Calculated properties

At the r²SCAN+D3(BJ) level, C6Br6 (#14) (remark: doubtful) shows a direction-averaged hole mass mh (harmonic mean) of 1.552 m_0.
At the r²SCAN level, Sr2GaP2O8F2 (#14) (under biaxial strain of +1.5% in the (001) plane) shows a unit-cell parameter a of 8.271 Å, a lattice constant b of 7.405 Å, a c lattice constant of 13.34 Å, a mass per unit volume of 4.018 g/cm³, a ⟨dNN⟩ of 1.736 Å and a smallest first-neighbour distance of gallium of 1.872 Å.
At the GGA-PBEsol level, CeMgPO (R-3m) shows a mass per unit volume of 4.776 g/cm³, a ⟨dNN⟩ of 2.381 Å, a unit-cell parameter a of 4.061 Å, a c lattice constant of 30.87 Å and an avg. NN distance at the Mg site (4 neighbors) of 2.534 Å.
At the HSE06+D3(BJ) level, C4H2N10O7 (#7) (P = 3 GPa) (remark: doubtful: the cell isn't fully relaxed) shows a calculated smallest direct gap of 3.468 eV and a direction-averaged hole mass mh (harmonic mean) of 2.700 m_0.
According to SCAN, Ca3IrO6 (Fm-3m) (remark: doubtful: a missing or small moment may come from starting with too little spin, or none) has a magnetic moment of 0.00 μB per atom.
According to GGA-PBEsol, Ti6RuCu (#139) has a V/N of 15.2 Å^3/atom.
According to HSE06+D3(BJ), C4H12CuN2O6 (#15) has a V/N of 8.2 Å^3/atom. Measurements on it find a volume of 8.51 Å³/atom (diffraction).
At the LDA level, C20H17N3O3 (P1) (at 1.5 GPa) (remark: doubtful) shows a direction-averaged hole mass mh (harmonic mean) of 6.580 m_0.
At the HSE level, Mg3MnO4 (#47) (+1.6% biaxial strain in (010), no Poisson relaxation) shows a maximum spin magnetic moment on a single atom of 4.357 μ_B.
At the GGA-PBEsol level, HfVF6 (#139) shows a magnetic moment of 0.00 μB per atom.
According to LAK, YTi2S4I (P4/mmm) (-2% biaxial strain in the (001) plane) has a near-Fermi-level density of states (DOS, window half-width ≈ 0.2 eV) of 0.578 states/eV per atom.
At the LDA level, CsYMnCl6 (#149) shows a maximum spin magnetic moment on a single atom of 4.303 μ_B.
According to MACE-MPA-0 (machine-learned potential), CsIBr (#12) (C2/m ordering, 100% unlike pairs) has a V/N of 54.9 Å^3/atom.
According to rev-vdW-DF2, CuClI (#11) has an avg. NN distance at the Cu site (6 neighbors) of 2.620 Å.
According to PET-OMAD-S (machine-learned potential), ordered Cd0.5Zn0.5Se0.5Te0.5 (#9) has a ΔEf of -0.49 eV/atom.
According to r²SCAN, zinc ferrite (ZnFe2O4) (#74) has a bulk modulus of 192 GPa. In the lab, ZnFe2O4 (normal spinel, Fd-3m) shows a bulk modulus of 166 GPa (powder).
At the GGA-PBEsol level, weberite-type Gd3NbO7 (#20) (P = 10 GPa) shows a V/N of 12.7 Å^3/atom.
At the r²SCAN+D3(BJ) level, P2Te2S (R-3m) shows a ΔEf of 0.13 eV/atom.
According to PET-OMat-S (machine-learned potential), Ti4ZrSiN2 (#187) has a stiffness matrix element C44 of 42.05 GPa, a Poisson's ratio (Voigt–Reuss–Hill average) of 0.382, a speed of sound (longitudinal, polycrystalline) of 6.160 km/s, a transverse sound velocity vt of the polycrystalline aggregate of 2.690 km/s and a Debye temperature from elastic constants of 377.4 K.
At the r²SCAN level, Mn5Ni (#38) (uniaxial strain ∥ [010]: +3%) shows a unit-cell parameter a of 3.916 Å, a lattice constant b of 2.523 Å, a c lattice constant of 12.73 Å, a mass per unit volume of 8.807 g/cm³, a ⟨dNN⟩ of 2.414 Å and a smallest first-neighbour distance of manganese of 2.402 Å.
At the GGA-PBEsol level, CuGeSiP3 (#9) (remark: doubtful: the gap is so narrow that the bands may be inverted) shows a direction-averaged hole mass mh (harmonic mean) of 0.380 m_0.
At the GGA-PBEsol level, ordered EuS0.5Te0.5 (#26) shows a mass per unit volume of 6.323 g/cm³, a ⟨dNN⟩ of 2.873 Å, a unit-cell parameter a of 4.184 Å, a lattice constant b of 7.785 Å, a c lattice constant of 7.475 Å and a mean radius of the first coordination shell around the europium site of 2.996 Å.
According to GGA-PBEsol, In2B3N3P2 (#119) has a ΔEf of -0.08 eV/atom.
According to PET-OMAD-S (machine-learned potential), LuPd4 (#87) has a bulk modulus of 147 GPa.